Simulation summary

PBEsol+DMFT predicts that L12 PtFe$_3$ has a largest screened d-shell local moment in the paramagnetic phase of 2.278 μB and a largest instantaneous d-shell moment m$_{inst}$ of 2.645 μB.
DFT (PBEsol) predicts that LaZr3N4 [Pm-3m] has an incompressibility of 221 GPa.
PET-OMat-S (machine-learned potential) gives Hf2N2Se [P63/mmc] (+1.5% biaxial strain in the (0001) plane) a lowest optical phonon frequency at Γ (imaginary shown as negative) of 51.85 cm^-1.
DFT (PBEsol) gives rhombohedral Lu$_2$PdZnO$_6$ [R-3] a mean electronic dielectric constant ε$_∞$ of 6.939 and a long-wavelength refractive index n$_∞$ averaged over polarisation directions of 2.634.
SOGGA gives monoclinic Ba$_3$Mg$_2$As$_4$ [C2/m] an average volume per atom of 28.4 Å³/atom.
DFT (PBEsol) predicts that trigonal In$_5$GaP$_5$As [P3m1] (+2% biaxial strain in the (11-20) plane) (remark: without LO-TO splitting) has a highest optical phonon frequency at Γ of 337 cm^-1.
DFT-LDA gives Pt2AgGa2 [P-3m1] an E$_{form}$ of -0.39 eV per atom.
r²SCAN+D3(BJ) gives cubic MgZnY$_4$O$_8$ [F-43m] an average volume per atom of 14.1 Å³/atom.
HSE12 gives hexagonal HfV$_2$B$_6$ [P6/mmm] a stiffness matrix element C33 of 495.7 GPa, a stiffness matrix element C44 of 243.4 GPa, a ν (Hill average) of 0.163, a longitudinal sound speed in the polycrystalline material of 9.128 km s⁻¹, a v$_t$ (polycrystal) of 5.795 km s⁻¹ and a Θ$_D$ (elastic) of 934.0 K.
HSE06 hybrid DFT gives MgZn3Te4 [Pmm2] (remark: doubtful: it includes the strain energy of another functional's geometry) an E$_{form}$ of -0.71 eV per atom.
PET-OMAD-S (machine-learned potential) gives rhombohedral sodium yttrium sulfide [R-3m] an average volume per atom of 22.1 Å³/atom. In experiments on it, the volume is 22.49 Å³/atom (302 K, diffraction).
PBEsol+DMFT predicts that AlB2-type niobium diboride [P6/mmm] (+0.8% biaxial strain in the (10-10) plane) has a largest screened d-shell local moment in the paramagnetic phase of 0.072 μB, a largest instantaneous d-shell moment m$_{inst}$ of 1.678 μB and a mass enhancement m*/m of 1.065.
PET-OMAD-S (machine-learned potential) gives tetragonal ordered Ba$_{0.5}$Sr$_{0.5}$Mg [P4/mmm] an E$_{form}$ of -0.04 eV per atom.
GFN1-xTB (tight binding) gives orthorhombic ordered BeTe$_{0.75}$Se$_{0.25}$ [Amm2] (+2% biaxial strain in the (010) plane) an average volume per atom of 22.0 Å³/atom.
HSE06 hybrid DFT gives cubic Fe$_2$NiGa [F-43m] (on the lattice of Fe2NiSi) an electronic density of states near the Fermi level (within about 0.2 eV) of 0.408 states/eV per atom, a spin polarization P close to the Fermi level of -37.48 % and a largest single-site spin moment (m$_{max}$) of 3.087 μB.
r2SCAN meta-GGA gives orthorhombic dipotassium ditelluride [Pbam] (-0.8% biaxial strain in the (001) plane) a calculated smallest valence-to-conduction band gap at the same k-point of 1.169 eV.
DFT (PBEsol) predicts that tetragonal AgCuGa$_2$Se$_4$ [I-42m] (on the lattice of AgCuAl2Se4) has a lowest optical phonon frequency at Γ (imaginary shown as negative) of 45.00 cm^-1.
MS1 predicts that NaCl-type scandium monoselenide has an electronic density of states near the Fermi level (within about 0.2 eV) of 0.594 states/eV per atom and an avg. Fermi velocity v$_F$ of 6.805 10⁵ m/s.
PET-MAD-S 1.6 (machine-learned potential) predicts that tetragonal Sc$_2$CuIn [P4/mmm] has a Voigt–Reuss–Hill shear modulus of 39.61 GPa, an E$_{VRH}$ of 101.2 GPa, a stiffness matrix element C11 of 121.0 GPa, a stiffness matrix element C12 of 44.64 GPa, a stiffness matrix element C13 of 63.19 GPa and a stiffness matrix element C33 of 100.4 GPa.
MACE-MPA-0 (machine-learned potential) gives AlB2-type zirconium boride (+1% biaxial strain in the (10-10) plane, other dimensions held) a strain energy per atom of 4.178 meV per atom and an avg. in-plane stress (+ = tension) of 6.354 GPa.
DFT (PBEsol) gives tetragonal La$_2$RhZnC [P4/mmm] a stiffness matrix element C33 of 305.5 GPa, a stiffness matrix element C44 of 27.97 GPa, an orientationally averaged unscreened plasma frequency of 4.393 eV, an ω$_p$ (basal plane) of 3.940 eV, a bare c-axis plasma frequency ω$_p$,c of 5.180 eV and a directionally averaged resistivity–mean free path product of 13.49 10⁻¹⁶ Ω m².
mTASK gives C49 hafnium digermanide (+2% uniaxial strain along [001], other dimensions held) an electronic density of states near the Fermi level (within about 0.2 eV) of 0.230 states/eV per atom.
r2SCAN meta-GGA gives Y3PdAg2 [P-3m1] a lowest optical phonon frequency at Γ (imaginary shown as negative) of 43.28 cm^-1.
DFT-LDA predicts that orthorhombic WTi$_3$N$_4$ [Pmm2] (remark: doubtful: it includes the strain energy of another functional's geometry) has an E$_{form}$ of -1.89 eV per atom.
r2SCAN meta-GGA gives rhombohedral RbCrF$_6$ [R-3] (-2.4% biaxial strain in the (0001) plane) a largest single-site spin moment (m$_{max}$) of 0.908 μB, a strain energy per atom of 2.809 meV per atom and an avg. in-plane stress (+ = tension) of -1.361 GPa.
DFT (PBEsol) gives cubic LaRhTe [F-43m] (remark: doubtful) a mean electronic dielectric constant ε$_∞$ of 17.09 and a long-wavelength refractive index n$_∞$ averaged over polarisation directions of 4.133.
optB86b-vdW gives Pt5Al [P-62m] an E$_{form}$ of -0.38 eV per atom.
DFT (PBEsol) gives cubic CsRbTe [F-43m] a mean electronic dielectric constant ε$_∞$ of 3.588, a long-wavelength refractive index n$_∞$ averaged over polarisation directions of 1.894 and an extraordinary minus ordinary refractive index of 0.000.
DFT (PBEsol) gives tetragonal Ag2 Mg1 Si1 Te4 [I$\bar{4}$2m] a calculated VBM–CBM gap of 0.56 eV.
r2SCAN meta-GGA gives Pb3 S1 Se2 Sn1 Te1 [Pmm2] (-1% uniaxial strain along [100]) an average volume per atom of 29.9 Å³/atom.
PET-OMAD-S+D3(BJ) (machine-learned potential) predicts that InGaS2 [Cm] (remark: doubtful: it relaxed to a cell whose proportions differ from the given one's by over 8%) has a lowest optical phonon frequency at Γ (imaginary shown as negative) of 68.72 cm^-1.
HSE06 hybrid DFT predicts that In3Al2N3As2 [R3m] (at 1.5 GPa) has an average volume per atom of 17.6 Å³/atom.